First-principles data

EuAl2Si2 (P-3m1) by DFT-PBE -> a-axis length 4.192 Å, unit-cell parameter c 7.002 Å, D_calc 4.084 g/cm³, mean nearest-neighbour (NN) spacing 2.627 Å, minimum first-shell coordination distance d_min of Al 2.522 Å, longest Al–neighbour distance in the first coordination sphere 2.586 Å [observed: a = 4.178, c = 7.249 Å (single crystal, 298 K, single-crystal X-ray diffraction)]
SbTaO4 (Cmmm) by DFT-PBEsol -> a-axis length 7.049 Å, b 7.186 Å, unit-cell parameter c 3.178 Å, D_calc 7.567 g/cm³, mean nearest-neighbour (NN) spacing 2.030 Å [observed: SbTaO4 (stibiotantalite, Pna21): density 7.53 g/cm³]
Cu2WS2Se2 (#3), uniaxially strained by +3% along [010] by rev-vdW-DF2 -> a-axis length 5.321 Å, b 5.611 Å, unit-cell parameter c 5.439 Å, D_calc 5.450 g/cm³, mean nearest-neighbour (NN) spacing 2.305 Å, minimum first-shell coordination distance d_min of Cu 2.300 Å
MgCdZn2O4 (P3m1), -2.25% biaxial strain in the (0001) plane by DFT-PBEsol -> a-axis length 3.241 Å, unit-cell parameter c 11.05 Å, D_calc 5.473 g/cm³, mean nearest-neighbour (NN) spacing 1.980 Å, minimum first-shell coordination distance d_min of Mg 1.964 Å, longest Mg–neighbour distance in the first coordination sphere 1.971 Å
tetragonal tungsten trioxide (#130), uniaxially strained by -1.5% along [110] by DFT-PBEsol -> a-axis length 5.209 Å, unit-cell parameter c 7.857 Å, D_calc 7.223 g/cm³, mean nearest-neighbour (NN) spacing 1.834 Å, minimum first-shell coordination distance d_min of O 1.769 Å, longest O–neighbour distance in the first coordination sphere 1.904 Å [observed: unstrained WO3 (P21/c): density 7.16 g/cm³ (crystalline, approximate); unstrained WO3 (P4/ncc): a = 5.288, c = 7.863 Å (diffraction)]
Ba2LaTaO6 (#25), pressure: 4 GPa by DFT-PBEsol -> a-axis length 4.070 Å, b 7.980 Å, unit-cell parameter c 5.110 Å, D_calc 6.910 g/cm³, mean nearest-neighbour (NN) spacing 2.121 Å, minimum first-shell coordination distance d_min of La 2.192 Å
Nb4P2O (#187), pressure: 8 GPa by DFT-PBEsol -> a-axis length 3.432 Å, unit-cell parameter c 10.16 Å, D_calc 7.203 g/cm³, mean nearest-neighbour (NN) spacing 2.229 Å, minimum first-shell coordination distance d_min of O 1.981 Å, longest O–neighbour distance in the first coordination sphere 2.125 Å
Sc6InN7 (R-3m), at 6 GPa by DFT-PBEsol -> a-axis length 3.160 Å, unit-cell parameter c 53.84 Å, D_calc 5.164 g/cm³, mean nearest-neighbour (NN) spacing 2.222 Å, minimum first-shell coordination distance d_min of Sc 2.200 Å, longest Sc–neighbour distance in the first coordination sphere 2.229 Å